{"formula": "Cd2Zn3Se4Te", "sg": "Imm2", "case": "-3% biaxial strain in the (001) plane", "xc": "PBE", "conduction-band effective mass [m₀]": 0.06}
{"formula": "Ba3HfTi2O9", "sg": "P4/mmm", "xc": "PBEsol", "unit-cell edge length a [Å]": 4.057, "unit cell dimension c [Å]": 12.07, "mass density [g/cm³]": 6.938, "average nearest-neighbour interatomic distance [Å]": 2.163, "smallest first-neighbour distance of oxygen [Å]": 1.951, "maximum first-shell O–neighbour separation r_max [Å]": 2.112}
{"formula": "GeSi3", "sg": "P-4m2, tetragonal", "case": "ε_biax = +2% in the (100) plane", "xc": "r2SCAN", "minimum optical phonon frequency ω_min at the Γ point (imaginary modes negative) [cm^-1]": 138.3}
{"formula": "Sr3HfTi2O9", "sg": "P4/mmm, tetragonal", "xc": "r2SCAN", "unit-cell edge length a [Å]": 3.994, "unit cell dimension c [Å]": 11.89, "mass density [g/cm³]": 5.961, "average nearest-neighbour interatomic distance [Å]": 2.128, "smallest first-neighbour distance of hafnium [Å]": 1.997, "maximum first-shell Hf–neighbour separation r_max [Å]": 2.081}
{"formula": "monoclinic Nb6C5", "sg": "C2/m, monoclinic", "case": "ε_biax = +1.2% in the (001) plane", "xc": "PBEsol", "maximum first-shell C–neighbour separation r_max [Å]": 2.268, "strain perpendicular to the (001) plane [%]": -0.797}
{"formula": "Ge2SbAsS5", "sg": "P3m1, trigonal", "xc": "rev-vdW-DF2", "mass density [g/cm³]": 4.370, "average nearest-neighbour interatomic distance [Å]": 2.645, "unit-cell edge length a [Å]": 3.792, "unit cell dimension c [Å]": 15.33, "mean distance between the S site and its first-shell neighbors [Å]": 2.701}
{"formula": "Gd3AlC", "sg": "Pm-3m, cubic", "xc": "PBE", "volume [Å³/atom]": 24}
{"formula": "InAlSe3", "sg": "R-3c", "case": "at 6 GPa", "xc": "PBE", "volume change [%]": -8.531}
{"formula": "Fe3P", "sg": "I-4, tetragonal", "case": "under uniaxial strain of +1% in the [001] direction", "xc": "PBEsol", "magnetic moment [μB/atom]": 1.3, "expt.": "unstrained Fe3P (I-4): saturation moment per atom = 1.381 μB (magnetization extrapolated to infinite field and 0 K)"}
{"formula": "SnSi4C5", "sg": "I-4", "xc": "MS2", "remark": "doubtful", "conduction-band effective mass [m₀]": 0.30}
{"formula": "LaCuS2", "sg": "P21/c, monoclinic", "xc": "B3LYP", "calculated band gap [eV]": 2.7}
{"formula": "2H-WSe2", "sg": "P63/mmc", "case": "+0.5% biaxial strain in the (0001) plane", "xc": "MACE-MPA-0+D3(BJ) (machine-learned potential)", "elastic strain energy [meV atom⁻¹]": 0.696, "mean biaxial stress (tension positive) [GPa]": 1.062}
{"formula": "Nb4TaVC2N4", "sg": "Cm, monoclinic", "xc": "r2SCAN", "unit-cell edge length a [Å]": 5.909, "cell length b [Å]": 5.669, "unit cell dimension c [Å]": 7.811, "mass density [g/cm³]": 8.837, "average nearest-neighbour interatomic distance [Å]": 2.206, "conventional unit cell angle β [deg]": 100.9}
{"formula": "BaReO3", "sg": "P63/mmc, hexagonal", "xc": "LDA (VWN)", "DOS within ~0.2 eV of EF [states/eV per atom]": 0.486}
{"formula": "Hf3ZrO8", "sg": "P-4m2, tetragonal", "xc": "TPSS", "remark": "doubtful", "hole effective mass mh* harmonically averaged over directions [m₀]": 1.239}
{"formula": "TiCoSi", "sg": "P-62m, hexagonal", "xc": "RPBE", "volume [Å³/atom]": 13}
{"formula": "NaW2O6", "sg": "Fm-3m, cubic", "xc": "WC", "remark": "doubtful: it includes the strain energy of another functional's geometry", "heat of formation [eV per atom]": -2.2}
{"formula": "InAlSb2", "sg": "R3m", "case": "at 4 GPa", "xc": "PBE", "unit-cell edge length a [Å]": 4.427, "unit cell dimension c [Å]": 21.71, "mass density [g/cm³]": 5.208, "average nearest-neighbour interatomic distance [Å]": 2.671, "smallest first-neighbour distance of antimony [Å]": 2.627, "maximum first-shell Sb–neighbour separation r_max [Å]": 2.790}
{"formula": "rock salt ScN", "sg": "Fm-3m, cubic", "case": "under uniaxial strain of +3% in the [001] direction, other dimensions fixed", "xc": "PBE", "elastic strain energy [meV atom⁻¹]": 10.57, "uniaxial stress (tension positive) [GPa]": 9.818}
{"formula": "rock salt ZrC", "xc": "r2SCAN", "heat of formation [eV per atom]": -1.1, "expt.": "formation enthalpy = -47 kcal/mol (single crystal, 298.15 K)"}
{"formula": "delta-GaSe", "case": "ε_biax = +3% in the (0001) plane", "xc": "PBE+D3(BJ)", "volume [Å³/atom]": 26, "expt.": "unstrained GaSe (P63mc): volume = 24.41 Å³/atom (diffraction)"}
{"formula": "Au", "sg": "Fm-3m, cubic", "xc": "PBE+D3(BJ)", "volume [Å³/atom]": 17, "expt.": "volume = 16.96 Å³/atom (diffraction)"}
{"formula": "hexagonal CdSe", "xc": "LDA", "volume [Å³/atom]": 27, "expt.": "volume = 28.05 Å³/atom (diffraction)"}
{"formula": "CaPtGa", "sg": "Pnma", "case": "+2% uniaxial strain along [100]", "xc": "PET-OMat-S (machine-learned potential)", "volume [Å³/atom]": 21, "expt.": "unstrained CaPtGa (Pnma): volume = 20.14 Å³/atom (diffraction)"}
{"formula": "fcc Co", "case": "ISPIN = 1", "xc": "RPBE", "Fermi-level density of states [states/eV per atom]": 2.292, "mean Fermi velocity ⟨vF⟩ [10⁵ m/s]": 3.064, "relative energy (reference: run with ferromagnetic initial moments) [meV per Co atom]": 243.4}
{"formula": "CaPdCoSb2", "sg": "P-4m2, tetragonal", "xc": "optB86b-vdW", "magnetic moment [μB/atom]": 0.0}
{"formula": "Ti5CN4", "sg": "I4/m", "case": "-0.8% biaxial strain in the (001) plane", "xc": "PBEsol", "DOS within ~0.2 eV of EF [states/eV per atom]": 0.378, "elastic strain energy [meV atom⁻¹]": 2.602, "mean biaxial stress (tension positive) [GPa]": -5.524}
{"formula": "wurtzite InAs", "sg": "P63mc, hexagonal", "case": "ε_biax = +0.5% in the (0001) plane", "xc": "SevenNet-0 (machine-learned potential)", "volume [Å³/atom]": 30, "expt.": "unstrained InAs (F-43m): volume = 27.79 Å³/atom (diffraction)"}
{"formula": "CuPt-ordered InGaAs2", "sg": "R3m", "xc": "LDA", "remark": "without LO-TO splitting", "ω_max(Γ) [cm^-1]": 254}
{"formula": "RuBiO3", "sg": "R-3, rhombohedral", "xc": "r²SCAN+rVV10", "magnetic moment [μB/atom]": 0.2}
{"formula": "GaTe", "case": "sheet", "xc": "HSE06@PBE", "calculated minimum direct band gap [eV]": 2.315}
{"formula": "SnGeSeTe", "sg": "P4mm, tetragonal", "xc": "LDA", "minimum optical phonon frequency ω_min at the Γ point (imaginary modes negative) [cm^-1]": 29.92}